Simulation summary

rigid-ion Morse (force field) predicts that MgO (magnesium oxide) (biaxially strained by -1.5% in the (001) plane) has a V/N of 9 Å^3/atom. In experiments on unstrained MgO (Fm-3m), the volume is 9.33 Å³/atom (298 K, diffraction). r2SCAN predicts that HfNbN2 (P-6m2) has a V/N of 11 Å^3/atom. PBE+D3(BJ) predicts that rock salt calcium telluride (biaxially strained by -1% in the (001) plane) has an elastic strain energy of 2.270 meV per atom and an average of the two in-plane principal stresses (tension taken as positive) of -1.160 GPa. optB86b-vdW gives B2 CoAl (Pm-3m) (+2% uniaxial strain along [001], other dimensions held) an out-of-plane (c-axis) ρλ product of 13.89 10⁻¹⁶ Ω m², an elastic strain energy of 4.103 meV per atom and a uniaxial stress (tension positive) of 5.391 GPa.